Computed values

Crystal  Space group  System  Functional  Remark  Result  measured
GaAl3N4  P3m1  -  PBE0  -  computed lowest direct bandgap 5.601 eV  GaAl3N4 (alloy, P63mc): band gap 5.2 eV (film, doped, 295 K, photoluminescence)
silver bismuth sulfide  R-3m  -  PBE  -  volume per atom 23 Å³ per atom  AgBiS2 (P-3m1): volume 22.79 Å³/atom (diffraction)
Nb2TiRe  P2/m  +2.4% biaxial strain in the (001) plane  r2SCAN+D3(BJ)  -  computed bandgap energy 0.0 eV  -
Cd2SSe  P3m1  -  GLLB-SC  -  computed lowest direct bandgap 1.626 eV  -
rock salt zirconium nitride  -  -3% biaxial strain in the (001) plane  PBE  -  density of electronic states g(E) within roughly 0.2 eV on either side of the Fermi level 0.322 states/eV per atom; ⟨vF⟩ 10.20 10⁵ m/s; E_strained − E_unstrained 46.26 meV per atom; average in-plane stress (σxx + σyy)/2 (tensile > 0) -21.77 GPa  -
Mg2TiGeO6  R3  -  PBE  -  average electron effective mass 1.40 m₀  -
LaBiAl2O6  Imm2  -  PBEsol  -  formation energy -2.8 eV atom⁻¹  -
rutile SnO2  P42/mnm  +1% biaxial strain in the (110) plane  PBEsol  -  E_strained − E_unstrained 3.574 meV per atom; average in-plane stress (σxx + σyy)/2 (tensile > 0) 4.899 GPa  -
Mo4Se3Te5  P3m1  -  LDA  doubtful: it includes the strain energy of another functional's geometry  formation energy -0.4 eV atom⁻¹  -
α-quartz SiO2  P3221  -  revPBE  -  average electron effective mass 0.73 m₀  SiO2 (amorphous): electron mass 0.5 m_e (film, tunnelling effective mass, thermally grown thin oxide, Fowler-Nordheim tunnelling)
Na3MgYSe4  P-43m  -  r²SCAN  -  directionally averaged hole effective mass (harmonic mean) 1.280 m₀  -
AgMo3  Cmmm  -  SevenNet-l3i5 (machine-learned potential)  -  formation energy 0.2 eV atom⁻¹  -